Calculated properties

Crystal & Symmetry & Functional & Result & experimental value \\
\hline
YbP & Fm-3m & r2SCAN+D4 & cell volume per atom 21.8 Å³/atom & volume 21.39 Å³/atom (diffraction) \\
rhombohedral Bi & - & rev-vdW-DF2, Reuss's bound, as under hydrostatic pressure & incompressibility 32 GPa & bulk modulus 31.5 GPa (300 K) \\